Simulation summary

formula, space group, functional, formation energy [eV/atom], lab value
AlI3, P21/c, PBE+D3, -0.60, "formation enthalpy = -313.8 kJ/mol, or -0.8131 eV/atom (298 K)"
C15 Cr2Nb, -, "BEEF-vdW, with its ensemble's spread", -0.01, formation enthalpy = -5 kcal/mol (298 K)
GaZr2, I4/mcm, PBE+D3, -0.51, "formation enthalpy = -160 kJ/mol (give or take 0.022, by direct synthesis calorimetry)"
IrSi3, P63mc, rev-vdW-DF2, 0.13, -
C15 ScAl2, Fd-3m, BEEF-vdW, -0.49, formation enthalpy = -141.6 kJ/mol (reaction calorimetry)
C15 V2Hf, -, GGA-PBE, 0.04, -
CrB-type NbB, Cmcm, r2SCAN+D4, -0.89, -
trigonal ZrLi2F6, -, GGA-PBEsol, -3.43, -
W2ZrO8, P213, LAK, -2.76, -
BiVO8Se2, P21/c, r2SCANh, -1.41, -
cubic Laves phase Pt2Ho, -, HSEsol, -1.25, -
zinc-blende AlAs, F-43m, BEEF-vdW, -0.49, formation enthalpy = -116.32 kJ/mol (298.15 K)